Compound & Space group & System & Functional & Remark & Result & expt. \\
\hline
diantimony tritelluride & P$\bar{3}$m1 & [1$\bar{1}$00] axis strained by +3%, remaining dimensions unchanged & SCAN+rVV10 & - & calculated lowest direct bandgap 0.191 eV & - \\
InGaAl8As4P6 & Pm & +1.5% biaxial strain in the (001) plane & GLLB-SC & doubtful & average electron effective mass 0.35 mₑ & - \\
BeK2F4 & I-42m & - & HSE06 hybrid DFT & - & calculated lowest direct bandgap 8.779 eV; median optical transition energy E$_{med}$ 20.80 eV & - \\
CaMgSTe & Amm2 & - & vdW-DF-cx & - & harmonic mean of the directional hole effective masses 0.336 mₑ & - \\
La2Ni3ZnSb4 & P-4m2 & +0.5% uniaxial strain along [110] & PBEsol+DMFT & - & maximum PM-phase persistent d-shell moment 0.033 Bohr magnetons; largest instantaneous d-shell moment m$_{inst}$ 0.935 Bohr magnetons; mass enhancement m*/m 1.130 & - \\
AgCdSr$_2$ & P2$_1$/m & - & r2SCAN meta-GGA & - & bulk modulus 27 GPa & - \\
Ti$_2$W$_5$ & C2/m & -0.8% axial strain in the [010] direction & r2SCAN meta-GGA & - & D(E) averaged from about 0.2 eV below to about 0.2 eV above E$_F$ 0.777 states/eV per atom; E$_{strained}$ − E$_{unstrained}$ 1.064 meV/atom; applied uniaxial stress (σ > 0 for tension) -2.415 GPa & - \\
HfZrNi2Au2Al2 & P3m1 & - & SCAN & - & calculated energy gap 0.0 eV & - \\
HgLi$_2$S$_2$Se$_2$Si & Fmm2 & - & DFT (PBEsol) & - & G$_{Hill}$ 16.02 GPa; VRH-averaged elastic modulus E 42.46 GPa; isotropic Poisson ratio (VRH) 0.325; polycrystalline longitudinal sound velocity 3.745 km s⁻¹; shear sound speed (polycrystalline) 1.907 km s⁻¹ & - \\
bismuth iron oxide & P4mm & [110] axis strained by +2.4%, remaining dimensions unchanged & r2SCAN+rVV10 & - & maximum atom-resolved spin moment 3.946 Bohr magnetons; E$_{strained}$ − E$_{unstrained}$ 5.215 meV/atom; applied uniaxial stress (σ > 0 for tension) 5.673 GPa & BiFeO3 (R3c): ordered moment = 3.9 μB (for Fe, give or take 0.2, including the spin that spreads onto neighbouring oxygen, at 5 K, by inelastic neutron scattering, on a single crystal) \\
Co$_3$Hf$_2$NiSi$_4$ & P$\bar{4}$m2 & - & vdW-DF-cx & doubtful: it includes the strain energy of another functional's geometry & heat of formation -0.8 eV per atom & - \\
NbMoSe4 & P-3m1 & - & GFN1-xTB (tight binding) & doubtful: it relaxed to a cell whose proportions differ from the given one's by over 8% & atomic volume 19 Å³/atom & - \\